compound  space group  functional  result  observed
beta-cadmium diphosphide  -  B3LYP  lattice constant a 5.410 angstrom; cell parameter along the c axis 20.119 angstrom  a = 5.277, c = 19.753 Å
chalcopyrite LiInTe2  I-42d  B3LYP  lattice constant a 6.574 angstrom; cell parameter along the c axis 12.890 angstrom  a = 6.398, c = 12.46 Å (chalcopyrite)
tetraindium triselenide  Pnnm, No. 58  vdW-DF2  lattice constant a 13.056 angstrom; lattice parameter b 16.484 angstrom; cell parameter along the c axis 4.305 angstrom  a = 15.29, b = 12.307, c = 4.081 Å (orthorhombic layered, powder XRD, on the paper's own axes)
kyawthuite (bismuth antimonate)  -  SCAN  lattice constant a 12.023 angstrom; lattice parameter b 4.907 angstrom; cell parameter along the c axis 5.494 angstrom; lattice angle β 105.27 degrees  b = 4.878 Å (single crystal, single-crystal XRD, on the paper's own axes)
TlAsS₂  P2₁/c, No. 14  AM05  lattice constant a 6.185 angstrom; lattice parameter b 11.400 angstrom; cell parameter along the c axis 12.568 angstrom; lattice angle β 105.16 degrees  -
alpha′-digallium trisulfide  Cc, No. 9  vdW-DF3-opt2  lattice constant a 11.124 angstrom; lattice parameter b 6.403 angstrom; cell parameter along the c axis 7.061 angstrom; lattice angle β 121.04 degrees  a = 11.117, b = 6.404, c = 7.03 Å (powder, X-ray diffraction, on the paper's own axes)
Ta₅Ge₃  I4/mcm, No. 140  DFT (LDA)  lattice constant a 6.553 angstrom; cell parameter along the c axis 11.867 angstrom  a = 6.599, c = 12.01 Å (α)
ThCr2Si2-type BaPd₂As₂  I4/mmm, No. 139  rVV10  lattice constant a 4.583 angstrom; cell parameter along the c axis 10.620 angstrom  a = 4.489, c = 10.322 Å (ThCr2Si2-type tetragonal, single crystal, 300 K, powder X-ray diffraction)